Task: estimate the DFT-PBEsol result for L12 Rh₃Ta.
Answer: volume 14 Å³ per atom
In experiments on it, the volume is 14.38 Å³/atom (diffraction).

Q: What does PET-OMAD-S (machine-learned potential) give for monoclinic ZnHg₂Te₃ (Cc)?
A: The volume is 32 Å³ per atom.

Q: What does DFT-PBEsol give for tetragonal PtRh₃ (I4/mmm) (remark: doubtful: it relaxed to a cell whose proportions differ from the given one's by over 8%)?
A: The volume is 14 Å³ per atom.

Q: What does DFT-r2SCAN give for monoclinic ZnMnF₄ (P2₁/c) (remark: not the ground state)?
A: The volume is 12 Å³ per atom.

Task: estimate the MACE-MPA-0 (machine-learned potential) result for monoclinic Cu₆Ag₆RuCo₃ (Pm).
Answer: volume 14 Å³ per atom

Task: estimate the DFT-PBEsol result for orthorhombic InTi₂ (Cmcm).
Answer: volume 18 Å³ per atom

Task: estimate the DFT-PBEsol result for monoclinic Mo₃VB₄ (Pm).
Answer: volume 10 Å³ per atom

Q: What does DFT-PBEsol give for rhombohedral AuPd₂SrBa₃ (R3m)?
A: The volume is 32 Å³ per atom.

Q: What does DFT-HSE06 give for trigonal Ru₂MgCaO₆ (P312) (remark: not the ground state; doubtful)?
A: The volume is 12 Å³ per atom.

Q: What does DFT-r2SCAN give for monoclinic CdPb₄Se₂Te₃ (Cm)?
A: The volume is 31 Å³ per atom.

Task: estimate the PET-OMat-S (machine-learned potential) result for La8As2PNS3 (C2/m).
Answer: volume 28 Å³ per atom

Task: estimate the DFT-r2SCAN result for orthorhombic Bi₂NiCs₂ (Cmcm).
Answer: volume 40 Å³ per atom